According to r2SCAN meta-GGA, ZrAg5Sn2 intermetallic (space group No. 25) has a lattice constant a of 4.700 Å, a lattice constant b of 5.902 Å and a lattice constant c of 5.674 Å.
At the DFT (PBE) level, a neutral S antisite on the Se site (site 1 of 2) in a sheet of Hf3 S4 Se2 (vs. pure elements, 27 atoms/cell) shows a formation energy of -0.36 eV.
At the r²SCAN+D3(BJ) level, Cl1 Cs1 I1 Tl1(110) (space group No. 99) (t_film = 13.7 Å) (remark: doubtful: it includes the strain energy of another functional's geometry) shows a surface energy of 0.13 J/m2.
At the WC level, FeB-type HfSi(001) (t_film = 10.4 Å) shows a density of states within about 0.2 eV of the Fermi level of 0.613 states/eV per atom.
According to SevenNet-0 (machine-learned potential), the (010) facet of PdNiSi2 (palladium nickel silicide) (space group No. 31) (t_film = 5.3 Å) has a surface energy of 1.09 J/m2.
At the DFT-LDA level, a Te-on-Se substitution in Cd1 S1 Se1 Zn1 (space group No. 160) (1/7 substitution) shows a calculated widest gap near the Fermi level of 1.021 eV and a calculated gap between filled and empty levels of 1.021 eV. When Cd0.5Zn0.5S0.5Se0.5 (wurtzite, P63mc) is measured, the band gap is 2.45 eV (film, 300 K, optical transmission).
At the PET-OMAD-S (machine-learned potential) level, the (100) facet of InGaAlAs3 (indium gallium aluminum arsenide) (space group No. 44) (t_film = 6.2 Å) shows a surface energy of 0.66 J/m2.
At the Stillinger-Weber (force field) level, CdHgZn2S4 (cadmium mercury zinc sulfide) (space group No. 156) shows an elastic constant C44 of 27.60 GPa, a Poisson's ratio (Hill average) of 0.323, a longitudinal speed of sound in a polycrystal of 4.881 km/s, a transverse speed of sound in a polycrystal of 2.495 km/s and an elastic Debye temperature of 295.9 K.
At the LAK level, In6AlGaN8 (space group Cm) (remark: doubtful: it includes the strain energy of another functional's geometry) shows an energy of mixing from In3AlN4 and In3GaN4 in the C2/m structure of 0.802 meV/atom.
According to vdW-DF-C09, the (001) facet of W2MoSi6 (tungsten molybdenum silicide) (space group No. 21) (t_film = 19.8 Å) (remark: doubtful: it includes the strain energy of another functional's geometry) has a surface energy of 2.51 J/m2.
At the GFN1-xTB (tight binding) level, C4 Ge1 Si2 Sn1 (space group No. 6) shows a calculated widest gap near the Fermi level of 1.758 eV and a calculated gap between filled and empty levels of 1.758 eV.
At the DFT (PBE) level, Se2 Sn3 Te1(11-20) (space group No. 164) (t_film = 8.7 Å) shows a surface energy of 0.19 J/m2.
At the DFT (PBE) level, the (10-11) surface of Y2TeO6 (space group R-3) (14.7 Å film) shows an ionization potential of 5.93 eV.
At the DFT (PBE) level, Ge2As2O (space group Cmc21) shows a volume of 22.8 Å³/atom.
At the PBE+SOC level, the (100) facet of PbSn intermetallic (space group No. 51) (t_film = 4.7 Å) shows a density of states within about 0.2 eV of the Fermi level of 0.880 states/eV per atom.
At the r2SCAN meta-GGA level, a C-on-N substitution (site 1 of 6) in In2Ga3YN6 (indium gallium yttrium nitride) (space group No. 156) (16.7% C doping) (remark: doubtful) shows a net spin moment of the cell of 0.358 μB and a largest spin moment on one atom of 0.177 μB.